Simulation summary

At the MACE-MPA-0 (machine-learned potential) level, TaW₂ (Fmmm, no. 69) (remark: without LO-TO splitting) shows a highest-frequency Γ mode without LO–TO splitting of 184 1/cm.

At the DFT (LDA) level, CsCl (Pm-3m) (on the lattice of CsBr) shows a theoretical E_g of 4.3 eV. In experiments on unstrained CsCl (CsCl type, Pm-3m), the band gap is 8.3 eV (mostly low-temperature values).

According to DFT (PBE), Al₂AsP (P-4m2, no. 115) (+1.2% biaxial strain in the (001) plane) has a lattice parameter along the a axis of 4.020 Å, a unit-cell parameter c of 5.551 Å, a D_calc of 2.959 g/cm3, a mean NN distance of 2.428 Å, a distance from arsenic to the closest atom in its first coordination shell of 2.472 Å and a longest As–X distance (X = first-shell neighbor) of 2.472 Å.

According to DFT (r2SCAN), MoSi₆W₂ (C2/m, no. 12) (-0.5% biaxial strain in the (010) plane) has a DOS within ~0.2 eV of E_F of 0.069 states/eV per atom, an energy difference ΔE with respect to the unstrained lattice of 1.195 meV/atom and a mean biaxial stress (tension positive) of -2.797 GPa.

According to PW91, orthorhombic CrO₄V (-1.5% uniaxial strain along [001], other dimensions held) has a magnetization M of 0.5 μB/atom.

According to DFT (r2SCAN), C₄CaZr (P-1, no. 2) has a theoretical E_g of 0.0 eV.

According to DFT (PBE), O₆SrTi₂Zr (P4/mmm, no. 123) (at 12 GPa) has a DOS within ~0.2 eV of E_F of 0.447 states/eV per atom.

At the r2SCAN0 level, BaO₆PbTi₂ (R3m, no. 160) shows a theoretical direct band gap of 4.954 eV.

According to PBE+D3(BJ), Ga₂S₂Te (I4/mmm, no. 139) has an atomic volume of 20 Å3/atom.

At the PBE+D3(BJ) level, Cu2ZnSnS4 (I-4) (+2% biaxial strain in the (001) plane) shows an energy difference ΔE with respect to the unstrained lattice of 3.105 meV/atom and a mean biaxial stress (tension positive) of 1.443 GPa.

At the DFT (PBEsol) level, C₄Nb₃Ta₃Ti₂ (P3m1, no. 156) (-1.5% uniaxial strain along [0001]) shows an energy difference ΔE with respect to the unstrained lattice of 3.520 meV/atom and a longitudinal stress in uniaxial tension (+) or compression (−) of -5.852 GPa.

According to GW (G0W0@PBE), NaNO3 (R32) (+4.5% shear strain between [1-100] and [0001]) has a theoretical direct band gap of 7.829 eV.

According to DFT (r2SCAN), B3 BeS has a lattice parameter along the a axis of 4.873 Å, a D_calc of 2.358 g/cm3, a mean NN distance of 2.110 Å, a distance from beryllium to the closest atom in its first coordination shell of 2.110 Å and a longest Be–X distance (X = first-shell neighbor) of 2.110 Å. As measured, it has a = 4.86 Å (sphalerite, powder) and a density of 2.36 g/cm³ (cubic, 298 K).

According to DFT (LDA), zinc-blende HgSe (F-43m) has a longitudinal sound velocity v_l (polycrystalline) of 3.058 km s⁻¹, a polycrystalline transverse sound velocity of 1.336 km s⁻¹ and a Θ_D (elastic) of 148.0 K. In the lab, it shows a Debye temperature of 151 K.

At the PBE+D3 level, a two-dimensional (2D) nanosheet of MgO₂Sn (+3% uniaxial strain along a shortest lattice vector) shows a theoretical E_g of 2.7 eV.

According to DFT (PBEsol), Ga₂N₅Sc₃ (C2/m, no. 12) (-1.5% biaxial strain in the (100) plane) has an electron effective mass m* of 0.35 mₑ.

At the SevenNet-l3i5+D3(BJ) (machine-learned potential) level, Cd₂HgMgSe₄ (Cm, no. 8) shows a G_VRH of 12.32 GPa, a VRH Young's modulus of 34.07 GPa, a ν_H of 0.382, a longitudinal sound velocity v_l (polycrystalline) of 3.389 km s⁻¹, a polycrystalline transverse sound velocity of 1.481 km s⁻¹ and a Θ_D (elastic) of 163.4 K.

According to DFT (r2SCAN), Mo₂Si₄WZr (Pmm2, no. 25) has a D_calc of 7.668 g/cm3, a mean NN distance of 2.534 Å, a lattice parameter along the a axis of 3.177 Å, a b of 7.444 Å, a unit-cell parameter c of 5.305 Å and an average distance from the W site to its 4 nearest neighbors of 2.510 Å.

According to HSEsol, BGeLiO₄ (I-4, no. 82) has a theoretical E_g of 6.7 eV.

According to DFT (PBE), CMnMoS (P-6m2, no. 187) has a magnetization M of 0.6 μB/atom.

According to r2SCAN+rVV10, Mo₂SSe₃ (P-3m1, no. 164) (+1.5% biaxial strain in the (0001) plane) has an electron effective mass m* of 0.64 mₑ.

At the PBE0@PBE level, Ge₅N₈Si (R-3m, no. 166) (-2.4% biaxial strain in the (0001) plane) shows a theoretical direct band gap of 4.147 eV.

According to DFT (LDA), CrTiCN (Cm) has a theoretical E_g of 0.0 eV.

At the DFT (PBEsol) level, PbSc2ZrO6 (I-42m) shows an electron effective mass m* of 1.52 mₑ.

At the DFT (PBEsol) level, BiP6 (C2/m) (+1.5% uniaxial strain along [001]) shows a longest P–X distance (X = first-shell neighbor) of 2.909 Å and an average strain perpendicular to the loading direction of -0.241 %.

According to LAK, a two-dimensional (2D) nanosheet of Al₄S₂SeTe (remark: doubtful) has an ionization potential of 5.7 eV.

At the DFT (r2SCAN) level, Nb3Si (Pm-3m) shows a heat of formation of -0.3 eV/atom.

According to mBJ, polar orthorhombic O₂Zr has a theoretical direct band gap of 4.877 eV. Experiment gives O2Zr (monoclinic, P21/c) a smallest direct gap of 5.3 eV (electron energy loss spectroscopy).

At the DFT (r2SCAN) level, AsNb₂O₁₀Sb (Pm, no. 6) shows a D_calc of 4.965 g/cm3, a mean NN distance of 1.864 Å, a lattice parameter along the a axis of 3.855 Å, a b of 3.729 Å, a unit-cell parameter c of 12.63 Å and a conventional unit-cell parameter β of 92.05 deg.

According to DFT (PBE), a sheet of W3S5Se (+2.25% uniaxial strain along a shortest lattice vector, other dimensions held) has a hole eff. mass (directional harmonic avg.) of 1.952 mₑ.

At the PBE+D3(BJ) level, Al₄C₃ (R-3m, no. 166) shows an atomic volume of 10 Å3/atom. Measurements on it find a volume of 11.42 Å³/atom (diffraction).

According to revPBE, CuSe (P6₃mc, no. 186) (remark: doubtful: it includes the strain energy of another functional's geometry) has a ΔE relative to P63/mmc of 13.98 meV/atom.